Calculated properties

- RbCsGe2Br6 (Pm, #6): PBE0@PBE calculated E_g (direct) 4.933 eV
- B5P3As2 (R3m, #160): MACE-MPA-0 (machine-learned potential) lowest Γ-point phonon frequency excluding acoustic modes (imaginary reported as negative) 100.1 1/cm
- Ni3Gd2Si5 (Ibam, #72): PBE+U maximum site-projected spin moment 6.900 μB
- Ga2TeSe (P63mc): rev-vdW-DF2 bulk modulus B 27 GPa
- GaAl2Au3Se6 (Cm, #8): MS2 (remark: doubtful: it includes the strain energy of another functional's geometry) formation energy -0.28 eV atom⁻¹
- TiAl2SrO6 (R32, #155): MACE-MPA-0+D3(BJ) (machine-learned potential) lowest Γ-point phonon frequency excluding acoustic modes (imaginary reported as negative) -351.1 1/cm
- Al10WNb (P312, #149), biaxially strained by +1% in the (0001) plane: LAK (remark: doubtful) DOS within ~0.4 eV of E_F 0.260 states/eV per atom
- Li6CS (P-6m2), -1.5% biaxial strain in the (0001) plane: AM05 DOS within ~0.2 eV of E_F 0.115 states/eV per atom, E_strained − E_unstrained 2.151 meV per atom, mean biaxial stress (tension positive) -1.903 GPa
- Hf2Si3C5 (R3m, #160), biaxially strained by +3% in the (0001) plane: PET-OMat-S (machine-learned potential) mean atomic volume 13.3 Å³ per atom
- Ga2AsBi (P-4m2), at 1.5 GPa: DFT-LDA mean atomic volume 21.4 Å³ per atom
- NbKNCl (P-6m2, #187): MACE-MPA-0 (machine-learned potential) (remark: without LO-TO splitting) maximum zone-center phonon frequency (no LO-TO splitting) 553 1/cm
- PbCu2NP (P4/mmm, #123), at 2 gigapascals: WC mean atomic volume 15.4 Å³ per atom
- BiScLi2S4 (C2/m, #12): GGA-PBE formation energy -1.25 eV atom⁻¹
- AlBNP (P3m1, #156), at 5 gigapascals: PET-OMat-S (machine-learned potential) mean atomic volume 11.3 Å³ per atom
- Mo2WS4Se2 (Cm, #8), uniaxial [010] strain of -1.5%: GFN1-xTB (tight binding) calculated E_g (direct) 1.990 eV
- CoF2, sheet: HSE net magnetic moment μ 1.00 μ_B/atom
- Pb2CGe (P-4m2, #115): DFT-LDA mean atomic volume 24.5 Å³ per atom
- Lu2Si3N4O3 (P-421m): GGA-PBE (remark: without LO-TO splitting) maximum zone-center phonon frequency (no LO-TO splitting) 1044 1/cm
- HfTiV2O8 (Cmm2), -2% biaxial strain in the (010) plane: GGA-PBEsol mean atomic volume 10.2 Å³ per atom
- PdCoMn (I4mm, #107): GGA-PBEsol ρ_calc 9.749 g/cc, a-axis length 2.864 Å, cell length c 9.148 Å, mean bond length between the Mn site and its 12 nearest neighbours 2.619 Å
- Ba2ScNbO6 (Pmm2), -1.2% biaxial strain in the (010) plane: rev-vdW-DF2 electron effective mass 0.81 m₀
- ScGe2SbTe5 (P3m1): HSE calculated E_gap 0.65 eV
- Sn2SbPCl2, sheet: r2SCAN+SOC (remark: doubtful) electron affinity χ 4.28 eV
- Pb2SiGeN4 (P3m1, #156), +2% biaxial (0001) strain at constant perpendicular cell length: PBE+D3(BJ) mean NN distance 1.946 Å, shortest bond length from Pb to its first coordination sphere 2.271 Å, maximum first-shell bond length around lead 2.275 Å
- Zn5S3Se2 (R3m, #160): GGA-PBEsol direction-averaged hole mass m_h (harmonic mean) 0.336 m₀
- TiZrMn2O6 (R3, #146): GGA-PBEsol (remark: without LO-TO splitting) maximum zone-center phonon frequency (no LO-TO splitting) 626 1/cm
- NiFeMn (Imm2, #44), biaxially strained by -2.4% in the (001) plane: GGA-PBEsol (remark: doubtful) maximum first-shell bond length around manganese 2.551 Å, strain perpendicular to the (001) plane 1.731 %
- cubic diamond (carbon): TPSS mean atomic volume 5.7 Å³ per atom; vs experiment: volume = 5.67 Å³/atom (323 K, diffraction)
- HgMgF4 (Cmmm, #65), biaxially strained by +0.8% in the (100) plane: GGA-PBE E_strained − E_unstrained 0.836 meV per atom, mean biaxial stress (tension positive) 1.545 GPa
- Ge3C (P63mc), +0.75% biaxial strain in the (0001) plane: GGA-PBE mean atomic volume 18.0 Å³ per atom
- AlGaIn2O6 (P-6m2, #187), lattice parameters set to Sc2GaAlO6 values: mBJ (remark: doubtful) direction-averaged hole mass m_h (harmonic mean) 2.352 m₀
- Ga3As2Bi (I-4m2, #119), lattice parameters set to Ga3As2Sb values: PBEsol+D3 calculated E_gap 0.00 eV